Computed values

K2AuCuSe2 (C2/m)
functional: SevenNet-0 (machine-learned potential)
formation energy from the elements: -0.74 eV per atom

Ti2NbIn (P4/mmm)
functional: r²SCAN
formation energy from the elements: -0.21 eV per atom

YFe2Ga2C (P4/mmm)
functional: MACE-MPA-0 (machine-learned potential)
formation energy from the elements: -0.36 eV per atom

Sn3As4 (P-43m)
functional: GGA-PBEsol
formation energy from the elements: -0.02 eV per atom

Fe7Ga (Fm-3m)
functional: PET-OMat-S (machine-learned potential)
formation energy from the elements: 0.03 eV per atom

Cd3Ga3Bi3SeS2 (Cm)
functional: LDA
remark: doubtful: it includes the strain energy of another functional's geometry
formation energy from the elements: -0.27 eV per atom

Bi2TiO5 (Cmc21)
functional: LDA
formation energy from the elements: -2.05 eV per atom

GaAl4P5 (I-4m2)
functional: WC
remark: doubtful: it includes the strain energy of another functional's geometry
formation energy from the elements: -0.56 eV per atom

Cu2GeSe3 (Cmc21)
functional: PET-MAD-S 1.6 (machine-learned potential)
formation energy from the elements: -0.28 eV per atom
experiment: Cu2GeSe3 (Cc): formation enthalpy = -173.9 kJ/mol (powder, 298 K, EMF with a solid Cu+ electrolyte)

Hf7Ir (I4/mmm)
functional: LDA
remark: doubtful: it includes the strain energy of another functional's geometry
formation energy from the elements: -0.13 eV per atom

LiAgZnIn (F-43m)
functional: GGA-PBEsol
formation energy from the elements: -0.17 eV per atom

Ga3Al2BAs6 (P3m1)
functional: LDA
formation energy from the elements: -0.20 eV per atom